DFT results

According to r2SCAN, FeMnS<sub>2</sub> in Pmc2<sub>1</sub> has a density of 3.60 g/cm³, an energy above competing phases of 36 meV/atom and a cohesive energy of 4.25 eV/atom.
According to r²SCAN+D4, N<sub>2</sub>O<sub>4</sub>S<sub>6</sub> in P1 has an energy of formation of -0.24 eV/atom.
At the r2SCAN level, CaCs<sub>2</sub>F<sub>6</sub>Ti in Fm-3m shows a calculated band gap of 0.99 eV.
At the r2SCAN level, AsBiCa<sub>2</sub>O<sub>6</sub> in Cmcm shows a volume of 16.4 Å³/atom. When AsBiCa2O6 (Cmc21) is measured, the volume is 14.75 Å³/atom (diffraction).